wurtzite indium antimonide(112̄0) surface (space group P6₃mc, no. 186), 9.2 Å film | SCAN | electron affinity 3.82 eV; vs expt.: InSb (phase not stated): electron affinity 4.59 eV (77 K)
Hf₃S₃Te₂Se (space group P31m, no. 157), isolated sheet, 2 layers | LDA (VWN) | density of states within about 0.2 eV of the Fermi level 0.123 states/eV per atom
Ge2Sc2SeTe4 (space group Cm), Sn substituting for Sc (next to 2 Se and 4 Te), 1 in 8 | MACE-MPA-0 (machine-learned potential) | substitution energy 2.35 eV
Ti₂PbBiO₆ (space group R3, no. 146), isolated sheet, 1 layer | PBE | density of states within about 0.2 eV of the Fermi level 0.695 states/eV per atom
CdZnO₂(112̄0) surface (space group R3m, no. 160), 6.7 Å film | PBE | ionization energy 5.75 eV
SiGe (space group Pnma, no. 62), nitrogen atom occupying a germanium lattice site (N_{Ge}), 1 in 16 | PBE | computed gap between filled and empty levels 0.000 eV
Ag4CuAl5 (space group P-6m2) | PBEsol | energy of formation -0.09 eV/atom
orthorhombic nickel germanide(001) surface (space group Pnma, no. 62), 5.7 Å film | PBEsol | mean distance to the nearest neighbour 2.317 Å | distance between the film's outermost nuclei 4.453 Å | shortest distance between two atoms 2.301 Å
antiperovskite Sc3InN (space group Pm-3m) | PBEsol | volume 17.4 Å³/atom; vs expt.: volume 17.60 Å³/atom (diffraction)
titanium dioxide (TiO₂) (space group Pnma, no. 62), (001) facet, 9.0 Å film | r2SCAN | electron affinity 3.89 eV; vs expt.: TiO2 (phase not stated): electron affinity 4 eV
RuCoNiSi₆ (space group Imm2, no. 44) | r2SCAN | density of states within about 0.2 eV of the Fermi level 0.326 states/eV per atom
Hf2ZrSn3N8 (space group C2/m) | LDA (remark: doubtful: it includes the strain energy of another functional's geometry) | energy of mixing from Hf3Sn3N8 and Zr3Sn3N8 in the R-3m structure 0.274 meV/atom